First-principles data

(0001)-oriented quartz-type GeO₂ surface, film 7.7 angstroms in thickness by DFT (PBE) => calculated electronic band gap 2.64 eV [experimental value: bulk GeO2 (hexagonal, quartz type, P3121): band gap 6.6 eV]
Mg₃ZnSi₄N₈ [P1] by PBE+D3(BJ) => calculated electronic band gap 3.60 eV
PtMo3Te4Se4 [Pm] by rVV10 => calculated electronic band gap 0.00 eV
Sc₂InN₃, thin (001)-oriented layer, ~10 Å slab cut parallel to {110} of the cubic parent structure, with Y occupying the outermost Sc sites by hybrid DFT (HSE06) => calculated electronic band gap 1.31 eV
PbTiCl₃I₃ [P3], isolated sheet, 1 ML by GLLB-SC => calculated electronic band gap 2.17 eV
(110)-oriented chalcopyrite CdGeAs₂ surface, film 16.8 angstroms in thickness by HSEsol => calculated electronic band gap 1.12 eV [experimental value: bulk CdGeAs2 (I-42d): band gap 0.53 eV (0 K)]
(111)-oriented Si-I surface, H-capped slab of thickness 6.3 Å by DFT (LDA) => calculated electronic band gap 1.33 eV [experimental value: bulk Si (diamond structure, Fd-3m): band gap 1.1 eV (0 K)]
K₂ClI [R-3m] by HSE06@PBE => calculated electronic band gap 5.01 eV
(111)-oriented L12 Ni₃Fe surface [Pm-3m], film 8.2 angstroms in thickness by DFT (LDA) => calculated electronic band gap 0.00 eV
(010)-oriented HfZrO₄ surface [Pmmn], film 3.6 angstroms in thickness by HSE06@PBE => calculated electronic band gap 5.53 eV
In₂Ga₄P₂SbAs₃ [P1] by DFT (r2SCAN) => calculated electronic band gap 0.66 eV
Sb4Se3Te3 [P1] by HSE06+D3(BJ) => calculated electronic band gap 0.37 eV [experimental value: Sb2Se1.5Te1.5 (alloy): optical gap 0.09 eV (optical properties)]
(010)-oriented Au₂S₃ surface [Fdd2], film 10.6 angstroms in thickness by hybrid DFT (HSE06) (remark: doubtful: the step to a band edge, which was taken from another method's bands, may not hold here) => calculated electronic band gap 1.02 eV
W [Im-3m] by DFT (r2SCAN) => calculated electronic band gap 0.00 eV [experimental value: band gap 0 eV (a metal, no gap)]
GaAlO₃ [R-3] by hybrid DFT (HSE06) => calculated electronic band gap 6.26 eV [experimental value: GaAlO3 (alloy, R-3c): band gap 6.45 eV (film, XPS energy-loss onset)]
beta-V₂O₅ by HSEsol => calculated electronic band gap 2.84 eV [experimental value: V2O5 (orthorhombic layered (Pmmn)): optical gap 2.38 eV (optical reflectance)]
(11-20)-oriented MgZnO₂ surface [P3m1], film 8.2 angstroms in thickness by hybrid DFT (HSE06) => calculated electronic band gap 3.70 eV [experimental value: Mg0.5Zn0.5O (alloy): band gap 4.5 eV (film)]
MoSSe [P63mc] by DFT (LDA) => calculated electronic band gap 0.64 eV [experimental value: MoSSe (Janus 1H monolayer, P3m1): optical gap 1.75 eV (monolayer, 77 K, photoluminescence)]
(110)-oriented PdNiGe₂ surface [Pmm2], film 4.8 angstroms in thickness by DFT (PBE) => calculated electronic band gap 0.00 eV
In5N2As3 [R3m], (11-20) surface, 5.9 Å film by DFT (PBEsol) => calculated electronic band gap 0.34 eV
As2Te3 [C2/m], sheet, 2 layers by HSE06@PBE => calculated electronic band gap 0.97 eV [experimental value: bulk As2Te3 (C2/m): band gap 1.0 eV (298 K)]
K₂SeBr₆ [I4/mmm] by HSEsol => calculated electronic band gap 2.51 eV
zinc-blende CdTe [F-43m] by mBJ => calculated electronic band gap 1.73 eV [experimental value: band gap 1.4 eV (zincblende)]
FeTaSe₄ [Cm], isolated sheet, 1 ML by r2SCAN+rVV10 => calculated electronic band gap 0.00 eV
(100)-oriented GeSi₂C₂Sn surface [Imm2], film 4.7 angstroms in thickness by DFT (r2SCAN) => calculated electronic band gap 0.00 eV
rock-salt ScN by rev-vdW-DF2 => calculated electronic band gap 0.00 eV [experimental value: band gap 0.9 eV]
CdZn4Se5 [I-4m2] by DFT (PBEsol) => calculated electronic band gap 0.99 eV [experimental value: Cd0.2Zn0.8Se (alloy, zincblende, F-43m): band gap 2.37 eV (film, 300 K, spectroscopic ellipsometry)]
SnSi₂ [P-1] by hybrid DFT (HSE06) => calculated electronic band gap 0.78 eV
(010)-oriented Ge₂BiSbTe₅ surface [Cm], film 9.2 angstroms in thickness by hybrid DFT (HSE06) (remark: doubtful: differences from other cells or methods may come from unequal k-meshes, smearings or other settings) => calculated electronic band gap 0.46 eV
InBiTaSbO₈ [Cm] by mBJ => calculated electronic band gap 3.51 eV
(110)-oriented NaH surface [Fm-3m], film 5.1 angstroms in thickness by PBE0@PBE => calculated electronic band gap 3.89 eV
Mg₃ZnO₄ [P3m1] by PBE0@PBE => calculated electronic band gap 4.80 eV